Computed values

1. SrBiO3 (P21/c), +4.5% biaxial strain in the (001) plane, other dimensions held: r2SCAN calculated VBM–CBM gap 0.55 eV
2. NiFe (P-6m2), uniaxial strain ε = -1.6% along [1-100]: LDA calculated VBM–CBM gap 0.00 eV
3. 2H-Au, (11-20) plane strained biaxially by -1.6%: PBE+D3 calculated VBM–CBM gap 0.00 eV [measured: unstrained Au (Fm-3m): band gap = 0 eV (a metal, no gap)]
4. TaNbO$_5$ (C2/m), uniaxial strain ε = -3.6% along [010]: revTPSS calculated VBM–CBM gap 2.23 eV